Within MACE-MPA-0 (machine-learned potential), NaNbSe2 in P63/mmc (-1.2% biaxial strain in the (0001) plane) (remark: without LO-TO splitting) is found to have a highest Γ-point phonon frequency of 282 cm⁻¹.
Within PBE+D3(BJ), tetragonal In4P2AsSb in P-4m2, #115 (+1.5% biaxial strain in the (001) plane, other dimensions held) is found to have a calculated band-gap energy of 0.00 eV.
tetragonal ordered AuCl0.5Br0.5 in P4/mmm, #123 was studied in PBEsol, where its cell volume per atom equals 19.9 Å^3/atom.
Within PBEsol, alpha-Sn (remark: doubtful) is found to have a density of states N(E) averaged over approximately EF ± 0.2 eV of 0.094 states/eV per atom.
cubic MnTe2 in Pa-3, #205 was studied in RPBE, where its calculated band-gap energy equals 0.00 eV.
monoclinic Au2CuSn3 in C2/m, #12 (+1% uniaxial strain along [010]) was studied in MACE-MPA-0 (machine-learned potential), where its strain energy per atom equals 0.280 meV per atom and its tension-positive uniaxial stress equals 0.407 GPa.
Within r2SCAN, rhombohedral LiBiTi2O6 in R3, #146 (+2% biaxial strain in the (0001) plane, other dimensions held) is found to have a strain energy per atom of 8.162 meV per atom and an average in-plane normal stress (+ tensile, − compressive) of 5.453 GPa.
monoclinic ordered Sn0.375Si0.625 in Cm, #8 was studied in PBEsol, where its density of states N(E) averaged over approximately EF ± 0.2 eV equals 0.148 states/eV per atom.
Within GFN1-xTB (tight binding), trigonal TiSSe in P-3m1, #164 (remark: doubtful: it relaxed to a cell whose proportions differ from the given one's by over 8%) is found to have a cell volume per atom of 18.2 Å^3/atom.
Within WC, orthorhombic FeNiB in Fmmm, #69 (-1% biaxial strain in the (010) plane) is found to have a calculated band-gap energy of 0.00 eV.
rhombohedral SnCSi6 in R3m, #160 was studied in PBE, where its formation enthalpy equals 0.28 eV/atom.
monoclinic Li2Mn3TaO8 in C2/m, #12 was studied in vdW-DF, where its magnetic moment per atom equals 0.28 μB/atom.
SnGe in F-43m (at 2 GPa) was studied in GFN1-xTB (tight binding), where its cell volume per atom equals 27.5 Å^3/atom.
spinel CoNi2S4 in Fd-3m, #227 (+2.4% biaxial strain in the (001) plane) was studied in PBE, where its density of states N(E) averaged over approximately EF ± 0.4 eV equals 0.558 states/eV per atom.
orthorhombic SrRuO3 (+1.2% biaxial strain in the (100) plane) was studied in r2SCAN, where its lattice constant a equals 5.455 angstrom, its lattice parameter b equals 7.945 angstrom, its unit-cell edge length c equals 5.634 angstrom, its density equals 6.439 g/cm3, its average nearest-neighbor distance equals 2.090 angstrom and its minimum first-shell distance around Ru equals 1.983 angstrom. When SrRuO3 (Pnma) is measured, a = 5.568, b = 7.845, c = 5.532 Å (diffraction, on the paper's own axes). When unstrained SrRuO3 (orthorhombic perovskite, Pnma) is measured, the density is 6518 kg/m³.
Within PET-OMat-S (machine-learned potential), CuAu-ordered Ga0.5Al0.5As in P-4m2, #115 (+2% biaxial strain in the (001) plane) (remark: without LO-TO splitting) is found to have a highest Γ-point phonon frequency of 347 cm⁻¹.
HfSSe in P-3m1 (at 2 GPa) was studied in rev-vdW-DF2, where its single-crystal elastic constant C44 equals 19.73 GPa.
Sc2InGaO6 in P-3m1 (+1% biaxial strain in the (0001) plane) was studied in PBEsol, where its lattice constant a equals 3.401 angstrom, its unit-cell edge length c equals 12.32 angstrom, its density equals 4.982 g/cm3, its average nearest-neighbor distance equals 2.070 angstrom, its minimum first-shell distance around Ga equals 2.154 angstrom and its maximum first-shell bond length around gallium equals 2.154 angstrom.
Within PBEsol, tetragonal TlAsGe2N4 in I-4, #82 is found to have a cell volume per atom of 13.8 Å^3/atom.
Within PBEsol, monoclinic Nb3WO8 in P2/m, #10 is found to have a lattice constant a of 4.942 angstrom, a lattice parameter b of 2.817 angstrom, a unit-cell edge length c of 9.900 angstrom, a density of 7.117 g/cm3, an average nearest-neighbor distance of 1.994 angstrom and a lattice parameter β (conventional cell) of 90.23 deg.
Within r2SCAN, orthorhombic Y3TaO7 in Cmme, #67 is found to have a calculated band-gap energy of 2.47 eV.
Within rev-vdW-DF2, hexagonal NbMoTe4 in P-6m2, #187 (+2.4% biaxial strain in the (0001) plane) is found to have a density of states N(E) averaged over approximately EF ± 0.2 eV of 0.532 states/eV per atom and an average in-plane normal stress (+ tensile, − compressive) of 3.109 GPa.
fluorite MgF2 in Fm-3m, #225 was studied in PBE, where its lowest Γ-point phonon frequency excluding acoustic modes (imaginary reported as negative) equals 234.3 cm⁻¹ and its average ε∞ equals 2.097. In the lab, MgF2 (rutile, P42/mnm) shows an electronic permittivity of 1.9.
rhombohedral V3AlO6 in R3, #146 was studied in PBE, where its magnetic moment per atom equals 0.20 μB/atom.